formula & symmetry & system & theory & remark & result & experiment \\
\hline
H4MnO2Cl2 & No. 12 & point defect Cr_Mn, 1-in-4 replacement & PBEsol & not the ground state & length of lattice vector a 7.566 Å; length of lattice vector b 8.429 Å; cell parameter along the c axis 3.707 Å; mean dopant-site bond length (CN = 2) 2.004 Å; relative variation of the volume per atom -0.401 % & - \\
TiVO4 & No. 65 & (010) surface plane, 9.9 Å thick film & PBEsol & doubtful: it includes the strain energy of another functional's geometry & surface energy per unit area 0.63 J/m2 & - \\
RuNiAl2 & No. 123 & (110) surface plane, 4.2 Å thick film & PBE & doubtful: it includes the strain energy of another functional's geometry & surface energy per unit area 2.02 J/m2 & - \\
Ga2Al3AsSb4 & No. 160 & - & PBEsol & - & B_0 56 GPa & - \\
GaAl2N3 & - & film with its surfaces parallel to the (010) planes, ~14 Å thick ({110} of the parent cubic lattice) & PBEsol & - & electron affinity 3.36 eV & - \\
Li6FeNiN4 & No. 23 & - & LDA & - & D(E) averaged from about 0.4 eV below to about 0.4 eV above E_F 0.335 states/eV per atom; near-E_F spin polarization 18.32 %; maximum local spin moment 0.897 μ_B & - \\
ε-Ag3Sn & Pmmn & - & PBE & - & length of lattice vector a 4.889 Å; length of lattice vector b 6.089 Å; cell parameter along the c axis 5.219 Å; D_calc 9.454 g/cm3; average nearest-neighbor distance 2.980 Å; shortest interatomic contact 2.972 Å & a = 4.78, b = 5.968, c = 5.184 Å (diffraction, on the paper's own axes), density 9.93 g/cm³ (Cu3Ti type (oP8)) \\
calcium hafnium sulfide & No. 155 & - & GW (G0W0@PBE) & - & calculated band-gap energy 2.81 eV & - \\